{"formula": "triclinic C₂₂H₁₂N₂O₂S", "sg": "P1̄", "xc": "r2SCAN+D3(BJ)", "calculated band gap [eV]": 1.05}
{"formula": "monoclinic CaCoS₂O₈", "sg": "C2/m", "xc": "PBEsol+DMFT", "largest lasting moment of a d shell in the paramagnet [μB]": 2.886, "largest instantaneous moment of a d shell [μB]": 2.906}
{"formula": "β-quartz SiO₂", "case": "-1.2% uniaxial strain along [0001]", "experimental value": "unstrained SiO2 (P42/mnm): optical gap = 8.75 eV (single crystal, 290 K, optical absorption threshold)", "xc": "HSE06 hybrid DFT", "calculated smallest direct gap [eV]": 7.755, "energy relative to the unstrained cell [meV/atom]": 0.614, "uniaxial stress, positive in tension [GPa]": -1.260}
{"formula": "CaYPd4Si2P2", "sg": "P4mm", "case": "+3% uniaxial strain along [110]", "xc": "DFT-LDA", "volume [Å³ per atom]": 16.2}
{"formula": "monoclinic CaMg₅InGa", "sg": "C2/c", "case": "on the lattice of CaMg5AlGa", "xc": "r2SCAN meta-GGA", "density of states within about 0.4 eV of the Fermi level [states/eV per atom]": 0.348}
{"formula": "triclinic C₁₆H₁₁ClO", "sg": "P1", "xc": "HSE06+D3(BJ)", "calculated band gap [eV]": 3.05}
{"formula": "delta′-Ti₂N", "sg": "I4₁/amd", "xc": "r2SCAN meta-GGA", "density of states within about 0.2 eV of the Fermi level [states/eV per atom]": 0.426}
{"formula": "Fe4CoPdAu2", "sg": "I4/mmm", "xc": "PET-OMat-S (machine-learned potential)", "formation energy [eV per atom]": 0.09}
{"formula": "Pd2Sn3", "sg": "P-3m1", "xc": "HSE06 hybrid DFT", "remark": "doubtful: it includes the strain energy of another functional's geometry", "formation energy [eV per atom]": -0.42}
{"formula": "hexagonal Cu₇Ag", "sg": "P6̄m2", "xc": "DFT (PBEsol)", "density of states within about 0.2 eV of the Fermi level [states/eV per atom]": 0.346}
{"formula": "hexagonal FePdS₂", "sg": "P6̄m2", "xc": "r2SCAN meta-GGA", "density of states within about 0.2 eV of the Fermi level [states/eV per atom]": 0.552, "mean Fermi velocity [10⁵ m/s]": 3.858, "spin polarisation near the Fermi level [%]": 30.24, "shear modulus (Hill average) [GPa]": 42.41, "Young's modulus (Hill average) [GPa]": 110.7, "elastic constant C11 [GPa]": 121.7}
{"formula": "monoclinic La₄SbP₂Te", "sg": "P2/m", "xc": "r2SCAN+SOC", "volume [Å³ per atom]": 31.1}
{"formula": "orthorhombic Sc₅AsTe₄", "sg": "Immm", "xc": "SCAN+rVV10", "density of states within about 0.2 eV of the Fermi level [states/eV per atom]": 0.677}
{"formula": "monoclinic ScOF", "sg": "P21/c", "case": "+2% biaxial strain in the (001) plane", "xc": "DFT (PBEsol)", "calculated smallest direct gap [eV]": 4.506}
{"formula": "rhombohedral MnSn₃O₈", "sg": "R3̄m", "case": "on the lattice of MnPt3O8", "xc": "PBEsol+DMFT", "largest lasting moment of a d shell in the paramagnet [μB]": 3.048, "largest instantaneous moment of a d shell [μB]": 3.242}
{"formula": "triclinic Sn₃Ge₃Cl₁₆", "sg": "P1", "case": "+4.5% uniaxial strain along [100]", "xc": "rVV10", "volume [Å³ per atom]": 26.5}
{"formula": "orthorhombic RuPd₄NiSi₃", "sg": "Amm2", "xc": "r2SCAN meta-GGA", "lowest optical phonon at the zone centre (negative if imaginary) [cm⁻¹]": 63.09}
{"formula": "rhombohedral Zr₂VCr₂N₅", "sg": "R3m", "xc": "DFT (PBEsol)", "formation energy [eV per atom]": -1.20}
{"formula": "Zr4MoN3", "sg": "P63/mmc", "xc": "DFT (PBEsol)", "volume [Å³ per atom]": 13.7}
{"formula": "orthorhombic TiMo₂TaTe₈", "sg": "Pmm2", "xc": "rev-vdW-DF2", "formation energy [eV per atom]": -0.33}
{"formula": "Y2AsSb", "sg": "P3m1", "xc": "r2SCAN+rVV10", "density of states within about 0.2 eV of the Fermi level [states/eV per atom]": 0.137}
{"formula": "rhombohedral Cd₃HgS₄", "sg": "R3m", "case": "+3% biaxial strain in the (11-20) plane", "xc": "mBJ", "onset of strong absorption (10 per μm) [eV]": 3.245, "reflectance at 589 nm [%]": 17.05, "refractive index at 589 nm": 2.380, "extinction coefficient at 589 nm": 0.228, "refractive index at 193 nm": 2.645, "extinction coefficient at 193 nm": 1.038}
{"formula": "ZrTiSi4", "sg": "P-1", "case": "+1.5% shear strain between [100] and [010]", "xc": "DFT (PBEsol)", "calculated band gap [eV]": 0.00}
{"formula": "monoclinic Mg₂GeSiO₆", "sg": "Cc", "case": "+2.4% uniaxial strain along [001], other dimensions held", "xc": "PBE0@PBE", "calculated band gap [eV]": 5.96}
{"formula": "tetragonal LaPt₂As", "sg": "I4̄2d", "xc": "PET-MAD-S 1.6 (machine-learned potential)", "formation energy [eV per atom]": -0.88}
{"formula": "cubic Ti₃Sn", "sg": "Pm3̄m", "case": "+2.4% biaxial strain in the (110) plane", "xc": "DFT (PBEsol)", "volume [Å³ per atom]": 18.0}
{"formula": "monoclinic C₄Cl₆", "sg": "C2/m", "case": "at 3 GPa", "xc": "DFT-LDA", "remark": "doubtful", "electron effective mass [electron masses]": 1.17}
{"formula": "rhombohedral MgMn₂GeO₆", "sg": "R3", "case": "on the lattice of MgMn2SnO6", "xc": "r2SCAN meta-GGA", "magnetic moment [μB per atom]": 0.80}
{"formula": "trigonal BaLaP₂O₈", "sg": "P3̄m1", "xc": "HSE06 hybrid DFT", "remark": "doubtful: it includes the strain energy of another functional's geometry", "formation energy [eV per atom]": -2.69}
{"formula": "orthorhombic CdZn₄S₂Se₃", "sg": "Imm2", "xc": "Stillinger-Weber (force field)", "lowest optical phonon at the zone centre (negative if imaginary) [cm⁻¹]": 62.87}
{"formula": "orthorhombic PbGa₂Se₂Te₂", "sg": "Cccm", "xc": "PET-OMAD-S (machine-learned potential)", "remark": "without LO-TO splitting", "highest zone-center phonon [cm⁻¹]": 253}
{"formula": "tetragonal ZrGeO₄", "sg": "I4₁/a", "case": "-1.5% biaxial strain in the (001) plane", "xc": "DFT-LDA", "calculated band gap [eV]": 3.97}